Formula, Space group, Functional, Remark, Computed band-gap energy [eV], observed
CaTiGeO5, No. 15, HSE06 hybrid DFT, -, 4.5, -
kesterite Cu2BeSnSe4, -, DD-RSH-CAM with spin-orbit coupling, -, 1.4, -
Nd3GaO6, No. 36, HSE06+D3, 4f levels left out, 5.4, -
ε-Ag2V4O11, -, HSE06 hybrid DFT, -, 1.9, "Ag2V4O11 (C2/m): band gap 2.0 eV (nanostructure, diffuse reflectance)"
Rh2(SO4)3, No. 148, HSE06 hybrid DFT, -, 3.6, -
Y2FeSbO7, No. 74, r2SCAN meta-GGA, -, 1.4, -
Ag2SiS3, No. 14, G0W0 with spin-orbit coupling, -, 2.6, -
KDyCdTe3, No. 63, HSE06 hybrid DFT, 4f levels left out, 2.1, -
MnAlSnO5, No. 58, r²SCAN+U, -, 2.0, -
BaCu2SiS4, No. 23, HSE06 hybrid DFT, -, 2.3, -
BiSeCl, No. 62, r²SCAN+rVV10, -, 2.1, -
Ga2Si2O7, No. 15, HSE06 hybrid DFT, -, 6.0, -